Computed values

* Cu2La2O5 (Pbam): TM mean density of states in a window of roughly ±0.4 eV centred on EF 0.249 states/eV per atom
* S2Se6Sn3Ta (P3m1), neutral sulfur monovacancy (next to 3 Ta), 36-atom simulation cell: HSE06+D3(BJ) mean density of states in a window of roughly ±0.4 eV centred on EF 0.147 states/eV per atom
* Ag3Al5 (Cm), (010) face, film thickness 4.4 Å: LDA (remark: doubtful: it includes the strain energy of another functional's geometry) surface energy γ 1.15 J m-2
* TiRh4Al5 (P4/mmm): r²SCAN+SOC mean density of states in a window of roughly ±0.2 eV centred on EF 0.317 states/eV per atom
* AuCaInMg (C2/m), (110) face, film thickness 8.2 Å: HSE06 calculated energy band gap 0.00 eV
* Al2OZr3 (P4132), (001) face, film thickness 5.5 Å: r²SCAN+rVV10 electron affinity χ 3.41 eV
* CaPtGa (P-6m2): PBEsol heat of formation -0.81 eV per atom
* CuGeLa3S7 (P63), sulfur-site phosphorus (site 2 of 3), on 1 of 14 sublattice sites: r²SCAN+D3(BJ)-ATM net spin magnetic moment per cell 1 μB, maximum local spin moment 0.283 μB
* SrCa3Zn (Cm), (010) surface, 8.2 Å film: HSE12s workfunction 2.75 eV
* HfLi4Na4O8Sn (P-1): HSE06 calculated energy band gap 4.23 eV
* CsAuTe (Pmma), (001) surface, 14.5 Å film: r2SCAN calculated minimum direct band gap 1.498 eV
* Fe4Ga2Ni (R-3m), neutral gallium monovacancy, 28-atom cell, μi = μi(pure element): PBEsol energy of formation 2.57 eV
* Ga4N3P (R3m): PBEsol mean density of states in a window of roughly ±0.4 eV centred on EF 0.069 states/eV per atom
* Al3CuNiPt3 (R3), neutral antisite platinum on the aluminum sublattice, 32-atom simulation cell: r2SCAN (remark: doubtful: the result may have an error that comes from the set-up or the analysis) average nearest-neighbor outward relaxation at the defect site 0.022 angstrom
* S8SnZr4 (R-3m), neutral sulfur self-interstitial, 26-atom simulation cell: PBEsol mean density of states in a window of roughly ±0.4 eV centred on EF 0.362 states/eV per atom
* Mg3Y3PdGa2 (P31m), neutral Pd-on-Ga antisite, 27-atom cell: r2SCAN mean density of states in a window of roughly ±0.4 eV centred on EF 0.699 states/eV per atom
* CsNaHgTe2 (I-4m2), (100) surface, 4.8 Å film: r2SCAN calculated minimum direct band gap 1.369 eV
* Ba3HfFe2O9 (P-3m1), neutral O interstitial, 30-atom cell: HSE06 (remark: doubtful: the run may have ended in a false, metastable or unconverged electronic or spin state) calculated max. energy gap near EF 0.461 eV, calculated occupied-unoccupied gap 0.461 eV, net spin magnetic moment per cell 8 μB, maximum local spin moment 3.700 μB
* Hf6CN (P-31c): HSE03 mean density of states in a window of roughly ±0.4 eV centred on EF 0.578 states/eV per atom
* Mg2RhNiSb2 (Ibam), (010) surface, 6.2 Å film: r2SCAN mean distance to the closest neighbouring atom 2.653 angstrom, distance between the top and bottom atomic planes of the slab 3.391 angstrom, minimum nearest-neighbour distance 2.636 angstrom
* Ag4LaMg5 (P4/mmm), neutral silver monovacancy (site 1 of 2), 40-atom cell, μi = μi(pure element): rev-vdW-DF2 (remark: doubtful: it includes the strain energy of another functional's geometry) energy of formation 0.77 eV
* Fe4NiPt5 (P4/mmm), (110) face, film thickness 7.6 Å: HISS (remark: doubtful: the cells may be in different spin or electronic states, so their differences needn't come from the stated change) maximum local spin moment 3.585 μB
* Nb2Ni6Ta5 (R-3m), (10-11) face, film thickness 4.2 Å: HISS (remark: doubtful: it includes the strain energy of another functional's geometry) surface energy γ 2.89 J m-2
* AuI4NaO12 (P1), iodine-site titanium (site 2 of 4), on 1 of 8 sublattice sites: r2SCAN (remark: doubtful) calculated max. energy gap near EF 0.992 eV; vs experiment: undoped AuI4NaO12 (P1): band gap = 2.6 eV
* Ti3V3C5N (P4/mmm), P substituting for C (site 3 of 3), 1 in 20: r2SCAN (remark: doubtful: the cells may be in different spin or electronic states, so their differences needn't come from the stated change) energy of substitution 1.69 eV
* GaGeLaRh2 (I4mm), neutral antisite germanium on the rhodium sublattice, 25-atom simulation cell: r²SCAN+SOC mean density of states in a window of roughly ±0.4 eV centred on EF 0.531 states/eV per atom
* In3Ga5TeSe7 (P3m1), Al substituting for Ga (site 3 of 5), 1 in 15: SevenNet-0+D3(BJ) (machine-learned potential) energy of substitution -0.21 eV
* SnS2 (stannic sulfide), two-dimensional crystal: PBEsol ionization energy 6.73 eV
* PdTi3 (Pm-3n), titanium-site tantalum, on 1 of 24 sublattice sites: HSE06 energy of substitution 0.04 eV
* rhombohedral zinc orthogermanate: rigid-ion Morse (force field) volume per atom 13.2 Å³ per atom; vs experiment: volume = 13.41 Å³/atom (diffraction)
* Ir4Pt5 (I4/mmm), (100) face, film thickness 4.1 Å: HSE06 (remark: doubtful: it includes the strain energy of another functional's geometry) surface energy γ 2.32 J m-2
* Mo2NiAl9 (P1), neutral Al-on-Mo antisite (next to 9 Al and 3 Ni), 36-atom cell: r2SCAN mean density of states in a window of roughly ±0.4 eV centred on EF 0.318 states/eV per atom